Simulation summary

r²SCAN-L run on Cd2SSe3Zn2 (space group Amm2) finished: theoretical electronic band gap = 1.09 eV
HSE12s run on SrRhAs (space group P63/mmc) finished: D(E) averaged from about 0.2 eV below to about 0.2 eV above EF = 0.806 states/eV per atom
DFT-HSE06 run on AgGa2La (space group R-3m) finished: mean atomic volume = 22.8 Å³/atom
r²SCAN-L run on F6Li2Ti (space group P-31m), at the lattice parameters of Li2HfF6 finished: theoretical smallest valence-to-conduction band gap at the same k-point = 4.702 eV
DFT (LDA) run on Al4GeNi (space group P4/mmm) finished: formation energy from the elements = -0.27 eV/atom
r²SCAN+D3(BJ) run on Ca2Sn3O8 (space group C2/m), +2% uniaxial strain along [010], other dimensions held finished: one-third of the trace of the high-frequency dielectric tensor = 3.463, n_avg (long-wavelength limit, mean over directions) = 1.861
DFT-r2SCAN run on CdZn2SeTe2 (space group I-4m2) finished: electron band mass = 0.10 m0
LDA (VWN) run on B2 AlCo finished: D(E) averaged from about 0.4 eV below to about 0.4 eV above EF = 0.508 states/eV per atom
N12 run on CdCu2SeSnTe3 (space group Cm) finished: mean atomic volume = 28.4 Å³/atom
PET-OMAD-S (machine-learned potential) run on MgS (space group F-43m) (remark: without LO-TO splitting) finished: maximum zone-center phonon frequency (no LO-TO splitting) = 330 1/cm; vs lab value: MgS (Fm-3m): highest zone-centre phonon = 240 cm⁻¹ (infrared spectroscopy)
DFT (LDA) run on Al5Cu (space group Pmmm) finished: D(E) averaged from about 0.2 eV below to about 0.2 eV above EF = 0.344 states/eV per atom
DFT-HSE06 run on ClI5In2KY (space group P1) finished: formation energy from the elements = -1.35 eV/atom
DFT (LDA) run on Br2CsF2Rb (space group I4mm), under 2 GPa pressure finished: theoretical smallest valence-to-conduction band gap at the same k-point = 2.283 eV
DFT-r2SCAN run on Ga4As3Sb (space group I-42m) finished: formation energy from the elements = -0.38 eV/atom
DFT-PBEsol run on Hg2Mg3SSe4 (space group R3m) finished: mean atomic volume = 26.5 Å³/atom
DFT-PBEsol run on GeO2 (space group Pna21) finished: lowest zone-centre optic mode frequency (negative when imaginary) = 85.05 1/cm, one-third of the trace of the high-frequency dielectric tensor = 2.884, n_avg (long-wavelength limit, mean over directions) = 1.698; vs lab value: GeO2 (P42/mnm): electronic permittivity = 4.1 (in the basal plane); GeO2 (quartz, P3121): refractive index = 1.735
HSE12 run on Ge4TaV (space group P-1) finished: theoretical electronic band gap = 0.00 eV
OFR2 run on In2SSn (space group I-42d) finished: formation energy from the elements = -0.27 eV/atom
vdW-DF2 run on BCu6Y2 (space group Fm-3m) finished: mean atomic volume = 16.5 Å³/atom
DFT-PBEsol run on Nb3WO8 (space group Pm-3m), +2.4% uniaxial strain along [111] (remark: without LO-TO splitting) finished: maximum zone-center phonon frequency (no LO-TO splitting) = 555 1/cm
r²SCAN+rVV10 run on Si2SSe3 (space group Cm) finished: electron band mass = 0.75 m0
vdW-DF-C09 run on LaYH4 (space group P4/nmm), 2 + 2 superlattice finished: mean atomic volume = 13.0 Å³/atom
v2-sregTM run on GeSi4Sn3 (space group Cm), [100] axis strained uniaxially by -3% finished: theoretical electronic band gap = 0.00 eV
r²SCAN-L run on LaRh2PtB (space group P4/mmm) finished: formation energy from the elements = -0.76 eV/atom
TASK run on S3SbZn (space group C2/m) finished: electron band mass = 0.73 m0
DFT-r2SCAN run on PbBiO2Br (space group I4mm) finished: mean atomic volume = 20.7 Å³/atom
MEAM (force field) run on C3Si2 (space group I-4m2), under 10 GPa pressure finished: mean atomic volume = 8.7 Å³/atom
DFT-HSE06 run on Ba3Bi2 (space group R-3), at the lattice parameters of Sr3Bi2 finished: theoretical electronic band gap = 0.25 eV
DFT-PBEsol run on AlGa2N2Sb (space group Cm) finished: lowest zone-centre optic mode frequency (negative when imaginary) = 75.41 1/cm
GFN1-xTB (tight binding) run on AlAs4B3 (space group R3m) finished: D(E) averaged from about 0.2 eV below to about 0.2 eV above EF = 0.046 states/eV per atom
r²SCAN-L run on LiNSSr2 (space group P4/mmm) finished: theoretical smallest valence-to-conduction band gap at the same k-point = 0.683 eV
DFT-PBEsol run on BaCa (space group Fd-3m) (remark: doubtful) finished: electron mean free path λ (300 K) = 5.721 nm